Simulation summary

1. antifluorite Mg2Ge (Fm-3m): rMS-RPBEl calculated E_g 0.21 eV; vs measured: band gap 0.74 eV (extrapolated to 0 K)
2. SnIn4Se7 (P-3m1): r2SCAN+rVV10 atomic volume 25.7 Å³/atom
3. Ni3AuSn2 (P63/mmc): vdW-DF2 density of electronic states g(E) within roughly 0.4 eV on either side of the Fermi level 0.532 states/eV per atom
4. Ag2Zn5Al (Pbam), ε_biax = +1% in the (010) plane: DFT (r2SCAN) atomic volume 15.3 Å³/atom
5. In2SnI4 (C2/m): DFT (PBEsol) (remark: doubtful) electron effective mass m* 0.39 m_e
6. TiSSe, sheet, +4% uniaxial strain in its plane, at right angles to a shortest lattice vector, other dimensions held: SevenNet-l3i5 (machine-learned potential) (remark: without LO-TO splitting) maximum zone-center phonon frequency (no LO-TO splitting) 338 1/cm
7. ordered HfSb0.5As0.25P0.25 (P-3m1): HISS density of electronic states g(E) within roughly 0.2 eV on either side of the Fermi level 0.165 states/eV per atom
8. antifluorite K2ReCl6: DFT (r2SCAN) (remark: not the ground state) atomic volume 26.5 Å³/atom; vs measured: volume 26.64 Å³/atom (diffraction)